formula & symmetry & system & theory & result & observed \\
\hline
ordered PbS$_{0.6}$Te$_{0.4}$ & R-3m, no. 166 & - & MACE-MPA-0 (machine-learned potential) & lowest ω$_{opt}$(Γ) (< 0 if imaginary) -27.00 cm-1 & - \\
ordered Sb$_{2}$Se$_{1.5}$Te$_{1.5}$ & C2/m, no. 12 & isolated sheet, 1 layer & PET-OMat-S+D3(BJ) (machine-learned potential) & cleavage energy E$_{cl}$ 0.4 J m-2 & - \\
(10-10) InGaS$_{3}$ surface & R32, no. 155 & 5.5 Å film & HSE06@PBE & calculated minimum vertical band gap 3.025 eV & bulk InGaS3 (P61): band gap 2.73 eV (imaging spectroscopic ellipsometry) \\
Y3Sc2AlN6 & P3m1 & neutral Y-on-Sc antisite (site 2 of 2), 36-atom cell & DFT-PBE & mean radial displacement of the defect's first coordination shell (positive outward) 0.064 Å; maximum atomic displacement in the host lattice 0.066 Å & - \\